Task: estimate the r2SCAN result for a (321)-oriented surface of filled β-Mn-type Mo3Ni2N (ISPIN = 1).
Answer: surface energy 2.93 J/m²

Q: What does r2SCAN+rVV10 give for dimorphite (As4S3)?
A: The magnetic moment per atom is 0.00 μB/atom.

Q: What does r2SCAN give for Ca2PdGa3 [#8]?
A: The compression modulus is 64 GPa.

Measurements on CuInSe2 (I-42d) find a density of 5.65 g/cm³ (298 K) and a cohesive energy of 3.239 eV per atom (heat of atomization).
Task: estimate the r2SCAN result for chalcopyrite CuInSe2 [#122].
Answer: calculated density 5.68 g/cm3, ΔE vs. competing phases -35 meV atom⁻¹ and cohesive energy (E_coh) 3.40 eV atom⁻¹

Q: What does r2SCAN give for B_i in Ni3Si4 [#166] (remark: with one Ni atom pushed out of its site, with the framework broken)?
A: The Eb of one added B atom is -0.80 eV.

Q: What does r2SCAN give for Ba24Bi15O60(AsO4) [#160]?
A: The calculated density is 6.54 g/cm3, the ΔE vs. competing phases is 95 meV atom⁻¹ and the cohesive energy (E_coh) is 4.53 eV atom⁻¹.

Q: What does r2SCAN give for BaTiGe3O9 [P-6c2]?
A: The calculated density is 4.42 g/cm3, the ΔE vs. competing phases is 19 meV atom⁻¹ and the cohesive energy (E_coh) is 5.54 eV atom⁻¹.

Q: What does r2SCAN give for a (111)-oriented surface of CaNi4Ga8 [#139] (ISPIN = 1)?
A: The surface energy is 1.18 J/m².

Task: estimate the HSE06 result for LiBiP4O12 [#15].
Answer: formation enthalpy -2.19 eV atom⁻¹

Q: What does HSE06, as a correction to r2SCAN+rVV10 give for a (100)-oriented surface of Zn2PN3 [#36]?
A: The IP (HSE06) is 5.92 eV and the HSE06 electron affinity of the most stable surface is 1.69 eV.

Q: What does rev-vdW-DF2 give for SbS2 [#12]?
A: The volume is 23.6 Å³/atom.

Q: What does r2SCAN give for Ag2MgSnS4 [#111]?
A: The volume is 23.9 Å³/atom.

As measured, Al4SiC4 (P63mc) has a band gap of 2.5 eV (hexagonal wurtzite-type Al4SiC4, phase modulated spectroscopic ellipsometry).
Task: estimate the G0W0 with the Wannier-Mott model (from r2SCAN) result for Al4SiC4 [P63mc] (remark: estimated for the indirect exciton, with the direct one at 2.85 eV, and with the binding by the Wannier-Mott model).
Answer: calculated optical energy gap from BSE on top of G0W0 2.14 eV

Q: What does r2SCAN give for a (100)-oriented surface of perovskite CdSnO3?
A: The surface energy is 1.36 J/m².

Q: What does r2SCAN give for Sc15ZrMo8O48 [P1]?
A: The formation enthalpy is -3.06 eV atom⁻¹.

Q: What does the study of a defect in HSE06 (with r2SCAN+rVV10's lattice and size correction) give for Mn_Mg in zinc-blende MgSe?
A: The HSE06 donor charge transition level below the conduction band minimum is 3.57 eV and the deepest defect level from the nearest band edge (HSE06) is 0.09 eV.

Q: What does r2SCAN+rVV10 give for BaY2ZnO5 [Pnma]?
A: The compression modulus is 142 GPa.

In the lab, LuNiSb (F-43m) shows a thermal conductivity of 5.9 W/(m K) (polycrystal, 300 K, less the electrons' part, laser flash).
Task: estimate the Boltzmann equation in r2SCAN result for half-Heusler LuNiSb [#216] (temperature: 300).
Answer: Tr(κL)/3 at 300 K from DFT (r2SCAN) and the Boltzmann transport equation 11.21 W/mK, 300 K lattice thermal conductivity (LTC) in the lowest-κ direction from r2SCAN Boltzmann transport calculations 11.21 W/mK, ratio of largest to smallest principal lattice thermal conductivity at 300 K from the phonon Boltzmann equation at the r²SCAN level 1.00, r2SCAN Boltzmann-equation mean phonon linewidth relative to frequency at 300 K 0.78 % and fractional contribution of intermode tunnelling to κph at T = 300 K from the phonon Boltzmann equation in r2SCAN 0.49 %

Task: estimate the HSE06 result for TlTaO3 [#12].
Answer: formation enthalpy -2.32 eV atom⁻¹

Q: What does r2SCAN give for WPd3 [#139]?
A: The formation enthalpy is 0.01 eV atom⁻¹.

Q: What does r2SCAN give for the (112) surface of SrAg8In4 [I4/mmm]?
A: The workfunction is 3.77 eV.

Task: estimate the r2SCAN result for a (100)-oriented surface of AgAlSnSe4 [#82].
Answer: surface energy 0.50 J/m²

In experiments on SnSe (orthorhombic, Pnma), the smallest direct gap is 1.2 eV (300 K).
Q: What does QSGW give for β-SnSe?
A: The QSGW direct band gap is 0.98 eV.

Q: What does r2SCAN give for a (111)-oriented surface of CrUO4 [#60]?
A: The surface energy is 1.25 J/m².